First-principles data

Sc₃SbSe₂ [P-3m1, trigonal] by anisotropic Eliashberg theory in r2SCAN -> anisotropic Migdal–Eliashberg critical temperature Tc calculated with r²SCAN 1.8 K
Ru₃MoY₂ [P6₃/mmc, hexagonal] by anisotropic Eliashberg theory in r2SCAN -> anisotropic Migdal–Eliashberg critical temperature Tc calculated with r²SCAN 5.9 K
Ti₄CO [I4₁md, tetragonal] by anisotropic Eliashberg theory in r2SCAN -> anisotropic Migdal–Eliashberg critical temperature Tc calculated with r²SCAN 0.0 K
NiPdSi2 [Pmc21] by anisotropic Eliashberg theory in r2SCAN -> anisotropic Migdal–Eliashberg critical temperature Tc calculated with r²SCAN 0.1 K
YTa2Al4 [I4/mmm] by anisotropic Eliashberg theory in r2SCAN -> anisotropic Migdal–Eliashberg critical temperature Tc calculated with r²SCAN 0.0 K
Ru₃ZrC [Pm-3m, cubic] by anisotropic Eliashberg theory in r2SCAN -> anisotropic Migdal–Eliashberg critical temperature Tc calculated with r²SCAN 0.0 K
Mg₅Pr [P6/mmm, hexagonal] by anisotropic Eliashberg theory in r2SCAN -> anisotropic Migdal–Eliashberg critical temperature Tc calculated with r²SCAN 0.7 K
In₂AgDy [I4/mmm, tetragonal] by anisotropic Eliashberg theory in r2SCAN -> anisotropic Migdal–Eliashberg critical temperature Tc calculated with r²SCAN 0.0 K
NiZnGa [P63/mmc] by anisotropic Eliashberg theory in r2SCAN -> anisotropic Migdal–Eliashberg critical temperature Tc calculated with r²SCAN 0.0 K
VHfB₄ [P6/mmm, hexagonal] by anisotropic Eliashberg theory in r2SCAN -> anisotropic Migdal–Eliashberg critical temperature Tc calculated with r²SCAN 0.2 K
CaCuGa4 [Cmcm] by anisotropic Eliashberg theory in r2SCAN -> anisotropic Migdal–Eliashberg critical temperature Tc calculated with r²SCAN 1.7 K
In₂AuNa [Cmcm, orthorhombic] by anisotropic Eliashberg theory in r2SCAN -> anisotropic Migdal–Eliashberg critical temperature Tc calculated with r²SCAN 0.1 K
MoZrN [P4/nmm, tetragonal] by anisotropic Eliashberg theory in r2SCAN -> anisotropic Migdal–Eliashberg critical temperature Tc calculated with r²SCAN 1.9 K
CuRuZr [Cmcm, orthorhombic] by anisotropic Eliashberg theory in r2SCAN -> anisotropic Migdal–Eliashberg critical temperature Tc calculated with r²SCAN 1.5 K
Zr₄CN₃ [R-3m, rhombohedral] by anisotropic Eliashberg theory in r2SCAN -> anisotropic Migdal–Eliashberg critical temperature Tc calculated with r²SCAN 8.4 K
AcGe₃ [P6₃/mmc, hexagonal] by anisotropic Eliashberg theory in r2SCAN -> anisotropic Migdal–Eliashberg critical temperature Tc calculated with r²SCAN 4.5 K
YPd3S4 [Pm-3n] by anisotropic Eliashberg theory in r2SCAN -> anisotropic Migdal–Eliashberg critical temperature Tc calculated with r²SCAN 2.3 K
Ca4In2N [I41/amd] by anisotropic Eliashberg theory in r2SCAN -> anisotropic Migdal–Eliashberg critical temperature Tc calculated with r²SCAN 0.0 K
Nd₄SbTe₃ [I4/mmm, tetragonal] by anisotropic Eliashberg theory in r2SCAN -> anisotropic Migdal–Eliashberg critical temperature Tc calculated with r²SCAN 0.4 K
GaTi₄N₂ [Cmcm, orthorhombic] by anisotropic Eliashberg theory in r2SCAN -> anisotropic Migdal–Eliashberg critical temperature Tc calculated with r²SCAN 0.0 K
HfZr4O [C2/c] by anisotropic Eliashberg theory in r2SCAN -> anisotropic Migdal–Eliashberg critical temperature Tc calculated with r²SCAN 0.6 K
Ho2Ir2Si [C2/c] by anisotropic Eliashberg theory in r2SCAN -> anisotropic Migdal–Eliashberg critical temperature Tc calculated with r²SCAN 3.9 K
Ir₄Ca₃Ge₄ [I-43m, cubic] by anisotropic Eliashberg theory in r2SCAN -> anisotropic Migdal–Eliashberg critical temperature Tc calculated with r²SCAN 5.0 K [measured: superconducting temperature 1.8 K (roughly, from the heat capacity, on a polycrystal)]
ordered Zr₀.₂₅Ti₀.₇₅N [Cmmm, orthorhombic] by anisotropic Eliashberg theory in r2SCAN -> anisotropic Migdal–Eliashberg critical temperature Tc calculated with r²SCAN 13.3 K